Computed values

At the PET-OMAD-S (machine-learned potential) level, SnHg2Zn2S5 in C2221 shows an average volume per atom of 23.9 A^3/atom.
According to GGA-PBEsol, PbSnZnSe3 in Imm2 has an average volume per atom of 24.4 A^3/atom.
According to HSE, CuMo8 in I4/mmm, no. 139 has an average volume per atom of 15.1 A^3/atom.
At the r²SCAN level, EuZnIn in Imm2, no. 44 ((001)-plane biaxial strain: +0.8%) shows an average volume per atom of 25.3 A^3/atom.
At the r2SCAN+D3(BJ) level, Se in C2221, no. 20 (uniaxial strain ∥ [100]: +1%) (remark: doubtful: it relaxed to a cell whose proportions differ from the given one's by over 8%) shows an average volume per atom of 29.2 A^3/atom. As measured, unstrained Se (P21/c) has a volume of 29.25 Å³/atom (150 K, diffraction).
At the r²SCAN level, Ge6Se5Te in C2/m (-3% uniaxial strain along [100]) shows an average volume per atom of 23.2 A^3/atom.
According to GGA-PBEsol, CaSnTe2 in P4/mmm, no. 123 has an average volume per atom of 31.4 A^3/atom.
At the GGA-PBEsol level, Rh7Sn3 in C2/m, no. 12 (uniaxial strain ∥ [010]: -1.5%) shows an average volume per atom of 15.3 A^3/atom.
According to Stillinger-Weber (force field), CdZn7S7Se in P3m1, no. 156 has an average volume per atom of 20.7 A^3/atom.
At the PET-OMAD-S (machine-learned potential) level, LaVS4 in I41/a, no. 88 shows an average volume per atom of 22.9 A^3/atom.
According to r2SCAN+D3(BJ), SnSe2 in R-3m, no. 166 (uniaxial strain ∥ [11-20]: +3%) has an average volume per atom of 27.1 A^3/atom. When unstrained SnSe2 (P-3m1) is measured, the volume is 25.74 Å³/atom (diffraction).
According to PET-OMAD-S (machine-learned potential), HfV2C2 in R-3m, no. 166 has an average volume per atom of 11.3 A^3/atom.